Computed values

compound  symmetry  case  theory  result  measured
Na-Pt-In-Pb compound NaPtInPb  F-43m, cubic  -  DFT-PBEsol  a-axis lattice constant 6.869 Å; theoretical density 11.07 g cm⁻³; mean NN distance 2.974 Å; minimum atomic pair distance r_min 2.974 Å  -
strontium magnesium arsenide SrMg2As2  P-3m1, trigonal  at a (0001) biaxial strain of -3%, indices referred to the ordered structure's axes  DFT-PBE  a-axis lattice constant 4.311 Å; cell parameter along the c axis 7.572 Å  -
BaLiAgGeSe4  I-4, tetragonal  In_{Ge} defect, substituted fraction x = 1/4  DFT-r2SCAN  a-axis lattice constant 7.109 Å; cell parameter along the c axis 8.409 Å; average distance from the impurity site to the 4 nearest atoms 2.565 Å; volume change per atom 0.880 %  -
α-quartz SiO2  -  -  DFT-PBEsol  a-axis lattice constant 4.949 Å; cell parameter along the c axis 5.442 Å; theoretical density 2.593 g cm⁻³; mean NN distance 1.621 Å; minimum atomic pair distance r_min 1.621 Å  a = 4.913, c = 5.405 Å (quartz, 298 K), density 2.65 g/cm³ (β-quartz (low-temperature, trigonal), 298 K)
TaSSe  -  P_{S} defect in a sheet, substituted fraction x = 1/12  DFT-PBEsol  a-axis lattice constant 3.393 Å; lattice constant b 5.862 Å; thickness excluding van der Waals radii 3.357 Å; average distance from the impurity site to the 3 nearest atoms 2.443 Å; ΔA_atom/A_atom 0.230 %  -
wurtzite CdS  P63mc  -  DFT-PBE  a-axis lattice constant 4.200 Å; cell parameter along the c axis 6.836 Å; theoretical density 4.594 g cm⁻³; mean NN distance 2.568 Å; minimum atomic pair distance r_min 2.568 Å  a = 4.135, c = 6.712 Å (298 K, powder X-ray diffraction), density 4.84 g/cm³ (300 K)
W3MoSe8  P-6m2  -  rev-vdW-DF2  a-axis lattice constant 3.303 Å; cell parameter along the c axis 26.16 Å  -
titanium iridium oxide TiIrO4  Pmmm, orthorhombic  P_{O} defect (next to 1 Ir and 2 Ti), substituted fraction x = 1/16  DFT-PBE  a-axis lattice constant 3.131 Å; lattice constant b 6.430 Å; cell parameter along the c axis 6.846 Å; average distance from the impurity site to the 3 nearest atoms 2.247 Å; volume change per atom 5.752 %  -
Sn2SSe3  P2_1/m, monoclinic  In_{Sn} defect (next to 1 S and 5 Se), 25% In doping  rev-vdW-DF2  a-axis lattice constant 6.737 Å; lattice constant b 3.834 Å; cell parameter along the c axis 11.41 Å; average distance from the impurity site to the 6 nearest atoms 2.741 Å; volume change per atom -3.693 %  -
B2 NiAl  Pm-3m  -  DFT-PBEsol  a-axis lattice constant 2.862 Å  a = 2.881 Å (B2)
lanthanum iridium germanide LaIrGe3  I4mm, tetragonal  Ga_{Ge} defect (4-fold site), 16.7% Ga doping  DFT-PBE  a-axis lattice constant 4.460 Å; cell parameter along the c axis 10.23 Å; average distance from the impurity site to the 4 nearest atoms 2.621 Å; volume change per atom -0.122 %  -
Al2NP  P3m1, trigonal  -  DFT-PBEsol  a-axis lattice constant 3.460 Å; cell parameter along the c axis 5.788 Å  -